First-principles data

At the r2SCAN level, MoSi4C5 (space group R3m) shows a density of states within about 0.2 eV of the Fermi energy of 0.130 states/eV per atom.

According to HSE06, Li2CdGeS3Se (space group Cm) has an average of the 4 shortest interatomic distances from the Li site of 2.443 Å.

At the HSE06 level, ordered Ni3Te0.5Se3.5 (space group Cm) (on the lattice of Pd6TeSe7) shows a computed band-gap energy of 0.00 eV.

According to PBEsol, BaCu2O2 (space group I4_1/amd) (remark: doubtful) has a static dielectric constant κ of 16.5.

According to r2SCAN, Co3Pt2Ni (space group P3m1) has a density of states within about 0.2 eV of the Fermi energy of 0.743 states/eV per atom, a spin polarization near the Fermi level of -59.14 % and a maximum site-projected spin moment of 2.143 Bohr magnetons.

According to r2SCAN, VW2Si6 (space group Immm) (at 12 GPa) has a maximum first-shell bond length around silicon of 2.627 Å and a volume change of -4.852 %.

At the HSE06+D3(BJ) level, C4H10O (space group P1) (at 1.5 GPa) (remark: doubtful: the cell isn't fully relaxed) shows a computed E_g (direct) of 7.859 eV.

As measured, HfRh (Pm-3m) has a formation enthalpy of -191.6 kJ/mol, or -0.9929 eV/atom (experimental value quoted from Topor and Kleppa). According to WC, HfRh (space group P4/mmm) (remark: doubtful: it includes the strain energy of another functional's geometry) has a ΔE_f of -0.84 eV per atom.

According to rev-vdW-DF2, LuSe3 (space group Cmcm) (on the lattice of ScSe3) has a density of states within about 0.2 eV of the Fermi energy of 0.195 states/eV per atom.

At the PBEsol0 level, Pb3Sn2HgS6 (space group C2/m) shows a computed band-gap energy of 1.03 eV.

Experiment gives HoBi2O4Cl (P4/mmm) a volume of 16.46 Å³/atom (diffraction). At the Hartree-Fock level, HoBi2O4Cl (space group P4/mmm) shows a volume of 17.5 A^3/atom.

At the r²SCAN+D3(BJ) level, YCuP2Te6 (space group P-31c) shows a ΔE_f of -0.31 eV per atom.

At the r2SCAN level, In7Te10 (space group R32) shows a computed band-gap energy of 1.35 eV.

At the rev-vdW-DF2 level, MoReTe4 (space group P-6m2) shows a density of 8.586 g cm⁻³, a ⟨d_NN⟩ of 2.718 Å, an a-axis lattice constant of 3.593 Å, a unit-cell edge length c of 13.71 Å and an average of the 3 shortest interatomic distances from the Te site of 2.718 Å.

At the MACE-MPA-0 (machine-learned potential) level, ordered AgBSTe0.5Se0.5 (space group C2) (remark: doubtful: it relaxed to a cell whose proportions differ from the given one's by over 8%) shows a ΔE_f of -0.06 eV per atom.

Experimentally, BaO (Fm-3m) has a = 5.52 Å (powder, X-ray diffraction) and a density of 5.992 g/cm³. According to HSE06, rock-salt baria has an a-axis lattice constant of 5.529 Å, a density of 6.025 g cm⁻³, a ⟨d_NN⟩ of 2.765 Å, a shortest center-to-vertex distance in the O coordination polyhedron of 2.765 Å and a maximum first-shell bond length around oxygen of 2.765 Å.